{"formula": "orthorhombic C8 Ge3 Mo6 Ti2 V2 Zn1", "sg": "Aem2, orthorhombic", "xc": "r2SCAN", "V/N [A^3/atom]": 11.7}
{"formula": "cubic Ge1 W15", "sg": "Pm-3m, cubic", "xc": "r2SCAN", "V/N [A^3/atom]": 15.8}
{"formula": "Th3W4N12", "sg": "R3", "xc": "r2SCAN", "V/N [A^3/atom]": 13.2}
{"formula": "orthorhombic Gd2 Mg1 O6 Th1", "sg": "Cmc21, orthorhombic", "xc": "r2SCAN", "V/N [A^3/atom]": 14.3}
{"formula": "Sn(IO3)4", "sg": "P-1", "xc": "r2SCAN+rVV10", "V/N [A^3/atom]": 15.3, "measured": "volume 15.65 Å³/atom (296 K, diffraction)"}
{"formula": "orthorhombic B10 N4 O9", "sg": "Amm2, orthorhombic", "xc": "r2SCAN", "V/N [A^3/atom]": 11.9}
{"formula": "orthorhombic Ca3 Cd1 O4", "sg": "Cmmm, orthorhombic", "xc": "r2SCAN", "V/N [A^3/atom]": 13.5}
{"formula": "hexagonal Ag13 Ba14 Sb13 Si1 Zn1", "sg": "P-6, hexagonal", "xc": "HSEsol", "V/N [A^3/atom]": 30.4}
{"formula": "tetragonal Bi1 In1 La2 O7", "sg": "P4122, tetragonal", "xc": "r2SCAN", "V/N [A^3/atom]": 14.8}
{"formula": "BaPt8HgSi8", "sg": "P4/m", "xc": "r2SCAN", "V/N [A^3/atom]": 18.1}
{"formula": "BiIn2AsO6", "sg": "R3", "xc": "HSEsol", "V/N [A^3/atom]": 16.1}
{"formula": "orthorhombic Ge2 O10 Ru3", "sg": "Cmmm, orthorhombic", "xc": "r2SCAN", "V/N [A^3/atom]": 10.1}
{"formula": "trigonal C4 Hf5 S2", "sg": "P-3m1, trigonal", "xc": "r2SCAN", "V/N [A^3/atom]": 15.0}
{"formula": "hexagonal Cs1 In1 Sn4 Ti3", "sg": "P6/mmm, hexagonal", "xc": "r2SCAN+rVV10", "V/N [A^3/atom]": 25.1}
{"formula": "Ti2MoB4C", "sg": "P-6m2", "xc": "r2SCAN", "V/N [A^3/atom]": 8.9}
{"formula": "orthorhombic Ge1 I6 Sn2", "sg": "Fdd2, orthorhombic", "xc": "r2SCAN+rVV10", "V/N [A^3/atom]": 39.5}